{"compound": "Be7Se4S3", "space_group": "P6_3", "method": "HSEsol", "computed least direct gap [eV]": 4.50, "density [g/cm³]": 3.62, "energy above competing phases [meV/atom]": 16}
{"compound": "NaTaSe2 (sodium tantalum selenide)", "space_group": "P6_3/mmc", "method": "DFT (r2SCAN)", "computed least direct gap [eV]": 1.43}
{"compound": "CoF3 (cobalt(III) fluoride)", "space_group": "Ibam", "method": "r2SCAN+U", "computed least direct gap [eV]": 2.47}
{"compound": "KAg2TaS4", "space_group": "I-42m", "method": "hybrid DFT (HSE06)", "computed least direct gap [eV]": 1.57}
{"compound": "ottemannite tin sesquisulfide", "method": "hybrid DFT (HSE06)", "computed least direct gap [eV]": 1.32, "computed band gap with spin-orbit coupling [eV]": 1.24, "experiment": "band gap 1.15 eV (powder, optical measurement)"}
{"compound": "Ba2SrY4O9", "space_group": "R32", "method": "hybrid DFT (HSE06)", "computed least direct gap [eV]": 5.45}
{"compound": "K4Cu3O4 (potassium copper oxide)", "space_group": "Immm", "method": "DFT (r2SCAN)", "computed least direct gap [eV]": 0.27}
{"compound": "KCaZr2F11 (potassium calcium zirconium fluoride)", "space_group": "Immm", "method": "DFT (r2SCAN)", "computed least direct gap [eV]": 6.90}
{"compound": "NaInSe2 (sodium indium selenide)", "space_group": "I4/mcm", "method": "HSEsol", "computed least direct gap [eV]": 2.42, "density [g/cm³]": 4.99, "energy above competing phases [meV/atom]": 22}
{"compound": "tetragonal AIS", "method": "r2SCANh", "computed least direct gap [eV]": 1.47, "density [g/cm³]": 4.85, "energy above competing phases [meV/atom]": -40, "experiment": "band gap 1.9 eV (chalcopyrite, direct, at unspecified low temperature, electroreflectance), density 4.92 g/cm³ (laforetite, given as specific gravity)"}
{"compound": "As2PoTe2", "space_group": "C2/m", "method": "hybrid DFT (HSE06)", "computed least direct gap [eV]": 0.70}
{"compound": "NaSr2LaTe4", "space_group": "Pm", "method": "hybrid DFT (HSE06)", "computed least direct gap [eV]": 1.38}
{"compound": "Fe2O3", "space_group": "C2/m", "method": "DFT (PBE)", "computed least direct gap [eV]": 0.56, "experiment": "Fe2O3 (corundum, R-3c): smallest direct gap 2.58 eV (photoelectrochemical spectral response)"}
{"compound": "FeIn2O5H", "space_group": "P-3m1", "method": "r2SCAN+rVV10", "computed least direct gap [eV]": 1.41}
{"compound": "Li5NS", "space_group": "P4/mmm", "method": "hybrid DFT (HSE06)", "computed least direct gap [eV]": 3.73}
{"compound": "TlCuW2O8 (thallium copper tungsten oxide)", "space_group": "P-1", "method": "hybrid DFT (HSE06)", "computed least direct gap [eV]": 0.80}
{"compound": "NaBF4 (sodium fluoroborate)", "space_group": "I4_1/a", "method": "r2SCAN0", "computed least direct gap [eV]": 12.08, "density [g/cm³]": 2.89, "experiment": "NaBF4 (orthorhombic, Cmcm): density 2.47 g/cm³"}
{"compound": "chalcopyrite CuAlS2", "space_group": "I-42d", "method": "HSEsol", "computed least direct gap [eV]": 3.07, "density [g/cm³]": 3.54, "energy above competing phases [meV/atom]": -79, "experiment": "band gap 3.49 eV (chalcopyrite, direct), density 3.47 g/cm³ (chalcopyrite)"}
{"compound": "LiLaTeF2", "space_group": "R-3m", "method": "hybrid DFT (HSE06)", "computed least direct gap [eV]": 3.43, "density [g/cm³]": 5.44, "energy above competing phases [meV/atom]": 38}
{"compound": "Li3AlSiO5", "space_group": "Cm", "method": "hybrid DFT (HSE06)", "computed least direct gap [eV]": 7.56}
{"compound": "CaGa3N3", "space_group": "R3m", "method": "hybrid DFT (HSE06)", "computed least direct gap [eV]": 2.46}
{"compound": "LuOCl (lutetium oxychloride)", "space_group": "P4/nmm", "method": "r2SCAN+rVV10", "computed least direct gap [eV]": 5.54}
{"compound": "K2Ba3Se6 (potassium barium selenide)", "space_group": "Pmm2", "method": "hybrid DFT (HSE06)", "computed least direct gap [eV]": 2.03}
{"compound": "NaCa4GaO6 (sodium calcium gallium oxide)", "space_group": "C2/m", "method": "DFT (r2SCAN)", "computed least direct gap [eV]": 4.07}
{"compound": "TlPb2F5 (thallium lead fluoride)", "space_group": "I4/mcm", "method": "hybrid DFT (HSE06)", "computed least direct gap [eV]": 5.41}
{"compound": "Li3CuI4", "space_group": "P-43m", "method": "hybrid DFT (HSE06)", "computed least direct gap [eV]": 4.20}
{"compound": "LaSI (lanthanum sulfide iodide)", "space_group": "R-3m", "method": "hybrid DFT (HSE06)", "computed least direct gap [eV]": 3.88}
{"compound": "Na2Li2PbO4 (sodium lithium lead oxide)", "space_group": "C2/m", "method": "DFT (r2SCAN)", "computed least direct gap [eV]": 2.00}
{"compound": "BiCuSCl2", "space_group": "Cmcm", "method": "HSE06+D3", "computed least direct gap [eV]": 1.74, "density [g/cm³]": 5.97, "energy above competing phases [meV/atom]": 5, "experiment": "optical gap 1.25 eV (at an unstated temperature, by diffuse reflectance, on a polycrystalline sample)"}
{"compound": "LaMg3N3 (lanthanum magnesium nitride)", "space_group": "P-31m", "method": "hybrid DFT (HSE06)", "computed least direct gap [eV]": 2.70}
{"compound": "Sr2LuTaO6 (strontium lutetium tantalum oxide)", "space_group": "R-3", "method": "hybrid DFT (HSE06)", "computed least direct gap [eV]": 5.48, "density [g/cm³]": 7.53, "energy above competing phases [meV/atom]": 8}
{"compound": "GaTaO4", "space_group": "Pnc2", "method": "r2SCANh", "computed least direct gap [eV]": 5.10, "density [g/cm³]": 8.26, "energy above competing phases [meV/atom]": 27}